Simulation summary

Calculations on Pb₂Pa₂O₇ [P1] with DFT (r2SCAN) yield a V/N of 17.4 A^3/atom. Calculations on ThRhAl [P6̄2m] with DFT (r2SCAN) yield a V/N of 20.5 A^3/atom. Calculations on Hg₂SiTe₄ [I4̄] with r2SCAN+rVV10 yield a V/N of 32.0 A^3/atom. With DFT (r2SCAN), we obtain for CuHg₂InSe₄ [Cm] a V/N of 26.9 A^3/atom. With HSE06+D3, we obtain for Hg₂CdSeS₂ [Cmc2₁] a V/N of 25.8 A^3/atom. Calculations on Hf₄GaN₂ [Cmcm] with DFT (r2SCAN) yield a V/N of 14.9 A^3/atom. Calculations on Cu₂ZnSiTeSe₃ [Cm] with HSE06+D3 yield a V/N of 21.7 A^3/atom. Calculations on K3Nb2S11 [C2/c] with r2SCAN+rVV10 yield a V/N of 25.9 A^3/atom. In the lab, it shows a volume of 26.06 Å³/atom (diffraction). With r2SCAN+rVV10, we obtain for calcite-type indium borate [R3̄c] a V/N of 10.4 A^3/atom. Measurements on it find a volume of 10.36 Å³/atom (296 K, diffraction). Calculations on CuBSeS [I212121] with hybrid DFT (HSE06) yield a V/N of 15.5 A^3/atom. With DFT (r2SCAN), we obtain for Rb₂₄La₇GaSb₁₆O₄₈ [P3̄m1] a V/N of 21.0 A^3/atom. Calculations on ZrAuAl₂ [P4/mmm] with DFT (r2SCAN) yield a V/N of 17.4 A^3/atom.